Simulation summary

We ran r²SCAN on HfPdNi2Si4 (Pm) (-1.2% uniaxial strain along [001]) (remark: doubtful: it relaxed to a cell whose proportions differ from the given one's by over 8%) and found that its calculated band-gap energy is 0.00 eV.
We ran HSE06 on monoclinic Be₃Pb₃S₂Se₄ (Cm) and found that its calculated band-gap energy is 1.59 eV.
When orthorhombic SnPtCd₂ (Cmc2₁) is calculated with PBEsol, the calculated band-gap energy is 0.00 eV.
When Cd3GeS3Te (Amm2) (-1.5% biaxial strain in the (001) plane) is calculated with HSE06, the calculated band-gap energy is 1.52 eV.
When trigonal ordered NbS₀.₅Se₀.₅Te (P3m1) (+0.5% equibiaxial strain in (0001)) is calculated with HISS+SOC, the calculated band-gap energy is 0.00 eV.
We ran PBEsol on monoclinic InTlSe (C2/m) (+0.5% equibiaxial strain in (001)) and found that its calculated band-gap energy is 0.00 eV.
We ran r2SCAN0 on monoclinic CdAg₂GeS₃Te (Cm) and found that its calculated band-gap energy is 2.02 eV.
We ran evGW0@r2SCAN on monoclinic ordered Zn₀.₄Cd₀.₆Se₀.₂Te₀.₈ (Cm) and found that its calculated band-gap energy is 1.84 eV.
We ran evGW0@PBEsol on hcp argon and found that its calculated band-gap energy is 13.82 eV. Measurements on Ar (Fm-3m) find a band gap of 14.16 eV (limit of the j=3/2 exciton series).
When orthorhombic Si₂H₆Cl₅SeTa (Cmc2₁) is calculated with vdW-DF-cx, the calculated band-gap energy is 2.59 eV.
We ran LAK on tetragonal Al₂CuAgS₄ (I4̄2m) (P = 15 GPa) and found that its calculated band-gap energy is 2.52 eV.
We ran evGW@r2SCAN on orthorhombic In₆S₂OSe₆ (Imm2) and found that its calculated band-gap energy is 2.56 eV.